Computed values

Q: What does EAM (force field) give for Ti4CuAl5 (P4/mmm)?
A: The elastic tensor component C44 is 31.21 GPa, the Poisson's ratio (Voigt–Reuss–Hill average) is 0.345, the polycrystalline longitudinal sound velocity is 5.320 km s⁻¹, the transverse acoustic velocity vT in polycrystalline form is 2.590 km s⁻¹ and the elastic-constant Debye temperature TD is 337.9 K.

Q: What does N12-SX give for Pb3SnMgTe5 (lead tin magnesium telluride) (R3m, #160) (-3% uniaxial strain along [11-20], other dimensions held)?
A: The calculated electronic band gap is 0.65 eV.

Q: What does r2SCAN+D3(BJ) give for TiPtTe4 (titanium platinum telluride) (P2/m, #10) (at 6 GPa)?
A: The mean atomic volume is 24.0 Å³ per atom.

Task: estimate the HSE06 hybrid DFT result for ordered Zr0.25Ti0.75O2 (Cm, #8).
Answer: calculated electronic band gap 4.47 eV

Q: What does r2SCAN meta-GGA give for YFeC2 (P4/nmm) (on the lattice of LuFeC2)?
A: The net magnetic moment μ is 0.42 μB/atom.

Q: What does rVV10 give for C4H8N10O8 (P-1, #2) (-1.5% biaxial strain in the (001) plane) (remark: doubtful)?
A: The mh* (harmonic average over directions) is 5.193 m₀.

Task: estimate the SevenNet-0 (machine-learned potential) result for intermetallic Ti2RuAl2 (R3m, #160).
Answer: frequency of the lowest Γ-point optical mode (negative values denote imaginary frequencies) 54.93 cm⁻¹

Q: What does LAK give for Nb3B4 (niobium boride) (Immm, #71)?
A: The DOS within ~0.2 eV of EF is 0.271 states/eV per atom.

Task: estimate the DFT-LDA result for intermetallic ZrPt5Co2 (I4/mmm, #139).
Answer: calculated electronic band gap 0.00 eV

Q: What does r2SCAN meta-GGA give for SnGeSi (P-3m1, #164)?
A: The mean atomic volume is 25.6 Å³ per atom.

Q: What does r2SCAN meta-GGA give for zincblende MgTe (at 1.5 GPa)?
A: The mh* (harmonic average over directions) is 0.458 m₀.

Task: estimate the DFT (PBEsol) result for intermetallic Sc5Zn4Al (P4/mmm, #123).
Answer: enthalpy of formation -0.41 eV/atom

Task: estimate the DFT-LDA result for intermetallic VMnIrRh (Pmmm, #47) (+4.5% biaxial strain in the (001) plane, other dimensions held) (remark: doubtful).
Answer: DOS within ~0.2 eV of EF 0.952 states/eV per atom, mean Fermi speed 3.875 10⁵ m/s, spin polarisation of the electronic states near the Fermi level -25.89 %, maximum local spin moment 2.181 μ_B, MAE (positive for easy axis) -0.267 meV per atom and E_MCA/V (easy axis positive) -3.119 MJ/m³

Q: What does CAM-B3LYP give for ordered CdSnP0.5Sb1.5 (C2, #5) (+1.2% biaxial strain in the (001) plane) (remark: doubtful: the run may have ended in a false, metastable or unconverged electronic or spin state)?
A: The calculated smallest direct gap is 0.165 eV.

Task: estimate the HSE06 hybrid DFT result for intermetallic MgErCu2 (Fm-3m, #225) (remark: not the ground state).
Answer: net magnetic moment μ 0.84 μB/atom

Task: estimate the DFT (PBEsol) result for Al5P4Sb (R3m) (+0.75% uniaxial strain along [0001]).
Answer: mean atomic volume 22.1 Å³ per atom

Q: What does MEAM (force field) give for intermetallic Pt3Cu4 (R3m, #160) (at 1.5 GPa)?
A: The mean atomic volume is 13.4 Å³ per atom.

Q: What does vdW-DF3-opt1 give for Te (Pm-3m, #221)?
A: The mean atomic volume is 31.9 Å³ per atom.
In the lab, Te (P3121) shows a volume of 33.94 Å³/atom (diffraction).

Task: estimate the DFT (PBEsol) result for Sr2OsZnO6 (strontium osmium zinc oxide) (C2/m, #12).
Answer: net magnetic moment μ 0.20 μB/atom

Q: What does BLYP give for PdCu (R-3m)?
A: The calculated electronic band gap is 0.00 eV.
Experiment gives PdCu (Pm-3m) a band gap of 0 eV (metallic, no gap).

Task: estimate the r2SCAN+D3(BJ) result for C30H18 (C2/c, #15) (at 8 GPa).
Answer: mean atomic volume 7.8 Å³ per atom
In experiments on C30H18 (C2/c) at ambient pressure, the volume is 10.65 Å³/atom (296 K, diffraction).

Task: estimate the DFT-LDA result for tetragonal MoO2 (remark: doubtful: the cells may differ in a second way, such as a distortion that only some of them made, so their differences needn't come from the stated change).
Answer: DOS within ~0.2 eV of EF 0.930 states/eV per atom, spin polarisation of the electronic states near the Fermi level 31.57 % and maximum local spin moment 1.181 μ_B

Q: What does DFT (PBEsol) give for B4P3As (Amm2)?
A: The enthalpy of formation is -0.32 eV/atom.

Q: What does HSE06 hybrid DFT give for CN (Pnnm, #58)?
A: The mean atomic volume is 6.1 Å³ per atom.